Computed values

At the DFT-HSE06 level, ordered Zn₀.₂₅Cd₀.₇₅O (P4̄3m) shows a computed Eg^dir of 1.196 eV. Measurements on Zn0.25Cd0.75O (alloy, Fm-3m) find an optical gap of 2.8 eV.

At the GW (G0W0 from PBE) level, zinc-blende ZnTe shows a computed Eg^dir of 1.905 eV. In experiments on it, the band gap is 2.3 eV (zincblende).

According to LDA (VWN), O1-NiO2 (P-3m1) has a computed Eg^dir of 0.931 eV.

According to DFT-PBE, cubic WO₃ (+1.6% biaxial strain in the (110) plane, other dimensions held) has a computed Eg^dir of 1.649 eV. In the lab, unstrained WO3 (P21/c) shows a smallest direct gap of 3.5 eV (direct optical gap, photoelectrochemical).

At the GLLB-SC level, magnesium zinc oxide (Mg₂ZnO₃) (I4/mmm) (+1.6% biaxial strain in the (001) plane, other dimensions held) shows a computed Eg^dir of 5.135 eV.

According to DFT-PBEsol, a free-standing 2D crystal of ordered Sn₀.₅Ge₀.₅Se₂ (+1.2% biaxial strain in its plane) has a computed Eg^dir of 0.435 eV.

According to HSE06@PBE, hexagonal diamond Si has a computed Eg^dir of 1.613 eV. In the lab, Si (Fd-3m) shows a smallest direct gap of 3.4 eV (300 K).

At the DFT-r2SCAN level, potassium niobium selenide (KNbSe₂) (P6₃/mmc) (-3% biaxial strain in the (0001) plane) shows a computed Eg^dir of 1.483 eV.

At the DFT (LDA) level, Mg₃GeO₄ (Cm) (+3% biaxial strain in the (010) plane) shows a computed Eg^dir of 2.273 eV.

According to HSE06@PBE, silver aluminum molybdenum oxide (AgAlMo₂O₈) (P2) has a computed Eg^dir of 2.782 eV.

According to HSE06@PBE, gallium aluminum oxide (GaAlO₃) (R3̄) (+1.6% biaxial strain in the (0001) plane) has a computed Eg^dir of 5.171 eV. When GaAlO3 (alloy, R-3c) is measured, the band gap is 6.45 eV (film, XPS energy-loss onset).

According to DFT (LDA), ordered W₀.₂₅Mo₀.₇₅SeTe (P6̄m2) (-1% biaxial strain in the (0001) plane) (remark: doubtful: the gap is so narrow that the bands may be crossed or inverted) has a computed Eg^dir of 0.041 eV.

According to HSE06@PBE, ordered In₀.₅Ga₀.₅P (P3m1) (+4.5% biaxial strain in the (0001) plane, other dimensions held) has a computed Eg^dir of 0.877 eV. As measured, unstrained In0.5Ga0.5P (alloy, F-43m) has a band gap of 1.9 eV (298 K, direct, random alloy (disordered Ga/In)).

At the HSE06@PBE level, 2H-SiC shows a computed Eg^dir of 5.080 eV. In experiments on SiC (3C, F-43m), the smallest direct gap is 6.0 eV (298 K).

At the DFT-PBE level, strontium zirconium oxide (SrZrO₃) (P4mm) shows a computed Eg^dir of 3.702 eV.

According to PBE0, KScTi2O6 (Pmm2) has a computed Eg^dir of 5.624 eV.

According to DFT-PBEsol, fluorite TiO2 (Fm-3m) has a computed Eg^dir of 1.813 eV. When TiO2 (anatase, I41/amd) is measured, the smallest direct gap is 3.5 eV.

According to AM05, alpha-CsCl (Pm-3m) (+1.5% biaxial strain in the (001) plane) has a computed Eg^dir of 5.182 eV. Experiment gives unstrained CsCl (CsCl type, Pm-3m) a band gap of 8.3 eV (mostly low-temperature values).

According to HSE06@PBE, cesium niobium oxide (Cs₃NbO₈) (I4̄2m) (on the lattice of Rb3NbO8) has a computed Eg^dir of 5.367 eV.

At the DFT-PBEsol level, lutetium gallium oxide (LuGaO₃) (I4/mcm) shows a computed Eg^dir of 3.588 eV.

According to HSE06@PBE, ordered Ga₀.₅Al₀.₅As₀.₈₇₅Sb₀.₁₂₅ (Pm) (-3% uniaxial strain along [001], other dimensions held) has a computed Eg^dir of 1.322 eV.

According to GW (G0W0 from PBE), tetragonal perovskite KNbO₃ (-2.25% uniaxial strain along [110], other dimensions held) has a computed Eg^dir of 3.740 eV.

At the LAK level, In3AlN4 (P3m1) shows a computed Eg^dir of 0.813 eV.

At the DFT-PBEsol level, zinc lanthanum titanium oxide (ZnLa₂TiO₆) (R3̄) shows a computed Eg^dir of 3.024 eV. As measured, ZnLa2TiO6 (P21/c) has a band gap of 3.9 eV (powder, diffuse reflectance).

At the HSE06@PBE level, Ga2AlNP2 (Imm2) (at 5 GPa) shows a computed Eg^dir of 1.198 eV.

According to GLLB-SC, ilmenite-type MgSiO₃ (-3% biaxial strain in the (0001) plane) has a computed Eg^dir of 10.66 eV. Experimentally, unstrained MgSiO3 (enstatite, Pbca) has a band gap of 8.8 eV (300 K, normal-incidence specular reflectance).

According to HSE06@PBE, YInGaN3 (Imm2) (on the lattice of YInAlN3) has a computed Eg^dir of 1.953 eV.

According to PBE0@PBE, ordered Mg₀.₂₅Zn₀.₇₅S₀.₂₅Se₀.₇₅ (Pm) (+2% biaxial strain in the (001) plane, other dimensions held) has a computed Eg^dir of 3.203 eV.

According to rev-vdW-DF2, InGa₂P₂As (P3m1) (at 6 GPa) has a computed Eg^dir of 0.241 eV.

According to rev-vdW-DF2, Sc3GaN4 (Pm) has a computed Eg^dir of 1.276 eV.

At the HSEsol level, Pb2ZrTiO6 (I4mm) (-1% biaxial strain in the (100) plane) shows a computed Eg^dir of 3.929 eV.

According to HSE06@PBE, lanthanum bismuth aluminum oxide (LaBiAl₂O₆) (I4̄2m) has a computed Eg^dir of 4.074 eV.